formula, space group, case, method, remark, result, experiment
2H-gallium arsenide, -, +1.2% strain applied along the [0001] axis, AM05, -, lowest optical phonon at the zone centre (negative if imaginary) 57.27 cm⁻¹, -
NiFe9, P-6m2, -, EAM (force field), -, lowest optical phonon at the zone centre (negative if imaginary) 29.75 cm⁻¹, -
InAlAsSb, No. 25, +2.4% biaxial (001) strain at constant perpendicular cell length, PET-MAD-S 1.6 (machine-learned potential), -, lowest optical phonon at the zone centre (negative if imaginary) 63.30 cm⁻¹, -
TiVW, No. 74, -, PET-OMat-S (machine-learned potential), -, lowest optical phonon at the zone centre (negative if imaginary) 114.2 cm⁻¹, -
WMoS2Se2, No. 187, -, PET-OMat-S+D3(BJ) (machine-learned potential), -, lowest optical phonon at the zone centre (negative if imaginary) 27.44 cm⁻¹, -
NaLi2H3, P-3m1, +1% uniaxial strain along [11-20], DFT (PBEsol), -, lowest optical phonon at the zone centre (negative if imaginary) 158.0 cm⁻¹; mean electronic relative permittivity 3.913, -
Ta4AsBr, P4mm, -, MACE-MPA-0 (machine-learned potential), -, lowest optical phonon at the zone centre (negative if imaginary) 42.84 cm⁻¹, -
wurtzite gallium nitride, No. 186, -1.2% strain applied along the [1-100] axis, GFN1-xTB (tight binding), -, lowest optical phonon at the zone centre (negative if imaginary) 97.25 cm⁻¹, -
CaMg2Bi2, No. 164, -4.5% strain applied along the [11-20] axis, SevenNet-0 (machine-learned potential), -, lowest optical phonon at the zone centre (negative if imaginary) 51.41 cm⁻¹, -
B1 hafnium carbide, -, +2.25% [001]/[110] shear strain, vdW-DF2, -, lowest optical phonon at the zone centre (negative if imaginary) 373.9 cm⁻¹, -
vacancy-ordered double perovskite Cs2SnCl6, Fm-3m, "+2% biaxial strain in the (001) plane, other dimensions held", DFT (PBEsol), -, lowest optical phonon at the zone centre (negative if imaginary) 44.04 cm⁻¹, -
Ga7AlSb2As6, R3, -, PET-OMAD-S (machine-learned potential), -, lowest optical phonon at the zone centre (negative if imaginary) 56.92 cm⁻¹, -
PbSnGe2, R3m, -, SevenNet-l3i5 (machine-learned potential), -, lowest optical phonon at the zone centre (negative if imaginary) 32.17 cm⁻¹, -
Fe3Sn, No. 225, -, r2SCAN meta-GGA, -, lowest optical phonon at the zone centre (negative if imaginary) 174.5 cm⁻¹, -
α-quartz silica, No. 154, +3% strain applied along the [1-100] axis, CHGNet 0.3.0+D3(BJ) (machine-learned potential), -, lowest optical phonon at the zone centre (negative if imaginary) 101.7 cm⁻¹, -
beta-silicon nitride, -, -0.75% (0001) biaxial strain, DFT (PBE), -, lowest optical phonon at the zone centre (negative if imaginary) 171.7 cm⁻¹; mean electronic relative permittivity 4.265, unstrained Si3N4 (P63/m): electronic permittivity 4
ZrGa3, Pm-3m, -, DFT (PBEsol), -, lowest optical phonon at the zone centre (negative if imaginary) 117.9 cm⁻¹, -
MgCu2-type LuAl2, -, -, PET-OMAD-S (machine-learned potential), -, lowest optical phonon at the zone centre (negative if imaginary) 102.3 cm⁻¹, -
ZrTe, P-6m2, "+1.5% biaxial strain in the (0001) plane, other dimensions held", DFT (PBE), -, lowest optical phonon at the zone centre (negative if imaginary) 187.5 cm⁻¹, -
CdPbSi2O7, C2, -, MACE-MPA-0 (machine-learned potential), -, lowest optical phonon at the zone centre (negative if imaginary) 59.76 cm⁻¹, -
ordered HgSe0.4Te0.6, No. 160, +1% (001) biaxial strain, DFT (PBE), -, lowest optical phonon at the zone centre (negative if imaginary) 15.63 cm⁻¹, -
YScIn2N4, P4/mmm, -, PET-OMAD-S (machine-learned potential), -, lowest optical phonon at the zone centre (negative if imaginary) 96.64 cm⁻¹, -
MoP, P63/mmc, +3% biaxial strain in the (0001) plane, DFT-LDA, -, lowest optical phonon at the zone centre (negative if imaginary) 177.1 cm⁻¹, -
wurtzite cadmium sulfide, No. 186, -, DFT (PBE), -, lowest optical phonon at the zone centre (negative if imaginary) 42.63 cm⁻¹, -
HgZn2S2Se, P3m1, -, DFT-LDA, -, lowest optical phonon at the zone centre (negative if imaginary) 32.39 cm⁻¹, -
GaAlAsSb, Pmm2, -3% biaxial strain in the (001) plane, DFT (PBEsol), -, lowest optical phonon at the zone centre (negative if imaginary) 58.98 cm⁻¹, -
WMo, Cmme, -, PET-OMat-S (machine-learned potential), -, lowest optical phonon at the zone centre (negative if imaginary) 100.1 cm⁻¹, -
AuAgTe4, No. 13, +1.5% strain applied along the [010] axis, PET-OMAD-S+D3(BJ) (machine-learned potential), doubtful: it relaxed to a cell whose proportions differ from the given one's by over 8%, lowest optical phonon at the zone centre (negative if imaginary) 45.71 cm⁻¹, -
MgTi11Si8, No. 83, -, PET-MAD-S 1.6 (machine-learned potential), -, lowest optical phonon at the zone centre (negative if imaginary) 118.4 cm⁻¹, -
MgH4O2Cl2, No. 12, +1.12% [001]/[010] shear strain, DFT (PBE), -, lowest optical phonon at the zone centre (negative if imaginary) 56.59 cm⁻¹; mean electronic relative permittivity 2.459; long-wavelength refractive index (mean over directions) 1.568, -
Ga8P3NAs4, No. 160, -, GFN1-xTB (tight binding), -, lowest optical phonon at the zone centre (negative if imaginary) 50.84 cm⁻¹, -
NbWO5, No. 38, -, CHGNet 0.3.0 (machine-learned potential), -, lowest optical phonon at the zone centre (negative if imaginary) -88.63 cm⁻¹, -